DFT results

We ran PBEsol+DMFT on trigonal Mn2CaI6 (space group P-31m, No. 162) and found that its largest persistent d-electron local moment in the paramagnet is 4.871 μ_B and its maximum short-time (τ = 0) d-shell moment is 4.884 μ_B. When the orthorhombic In2AuPt2La3Mg (110) surface (space group Amm2, No. 38) (8.0 Å thick film) is calculated with DFT (r2SCAN), the electronic DOS in a window of about ±0.2 eV centered on the Fermi energy is 0.708 states/eV per atom. We ran DFT (r2SCAN) on a neutral As vacancy (next to 2 Bi and 4 Sb) in BiSbAs2 (space group Pm) (32-atom cell) and found that its average nearest-neighbor outward relaxation at the defect site is -0.110 Å and its largest host-atom relaxation distance is 0.998 Å. We ran HISS on trigonal HgAsP (space group P3m1, No. 156) and found that its computed E_gap is 0.00 eV. When the trigonal ZnHgBe2Te4 (11-20) surface (space group P3m1, No. 156) (6.3 Å thick film) is calculated with HISS, the valence band maximum below the vacuum level is 6.13 eV. We ran optB86b-vdW on Pt2PdTe6 (space group P-31m) and found that its electronic DOS in a window of about ±0.2 eV centered on the Fermi energy is 0.376 states/eV per atom. When wurtz-stannite HgCu2SiSe4 is calculated with TM, the computed occupied-unoccupied gap is 0.180 eV. We ran hybrid DFT (HSE06) on the monoclinic Ge3Se4 (010) surface (space group C2/m, No. 12) (5.6 Å thick film) (remark: doubtful: this k-mesh is coarse for a metal) and found that its valence band maximum below the vacuum level is 4.83 eV. When a (311)-cut slab of lithium oxide (Li2O) (with a thickness of about 14 Å) is calculated with rVV10, the electron affinity (EA) is 1.87 eV. We ran PET-OMat-S (machine-learned potential) on CuGe3As4 (space group Pmn21) and found that its lowest Γ-point phonon frequency excluding acoustic modes (imaginary reported as negative) is 50.19 cm⁻¹. We ran r2SCANh on rhombohedral Pb2NaKBr6 (space group R3, No. 146) and found that its computed widest gap in the density of states around E_F is 3.645 eV and its computed occupied-unoccupied gap is 3.645 eV. When Pt replacing Cu in tetragonal CuPN2 (space group I-42d, No. 122) (1 of 8 replaced) is calculated with SevenNet-l3i5 (machine-learned potential), the substitution energy E_sub is 2.60 eV. When a neutral K interstitial in tetragonal K2Rb2OBr2 (space group I4/mmm, No. 139) (supercell size: 35 atoms) is calculated with mTASK (remark: doubtful), the net magnetic moment of the simulation cell (spin only) is 1 μ_B. We ran rev-vdW-DF2 on Hf substituting for Te in alpha-TeO2 (space group P41212) (1 in 8) and found that its computed widest gap in the density of states around E_F is 2.780 eV and its computed occupied-unoccupied gap is 2.780 eV. When undoped TeO2 (P41212) is measured, the band gap is 3.58 eV (powder, 295 K, diffuse reflectance). When the orthorhombic WHfMn2O8 (010) surface (space group Cmmm, No. 65) (7.0 Å thick film) is calculated with hybrid DFT (HSE06) (remark: not the ground state), the electron affinity (EA) is 4.88 eV. When LaPdIn4Ga2 (space group P4/mmm) is calculated with r2SCAN+SOC, the electronic DOS in a window of about ±0.4 eV centered on the Fermi energy is 0.293 states/eV per atom.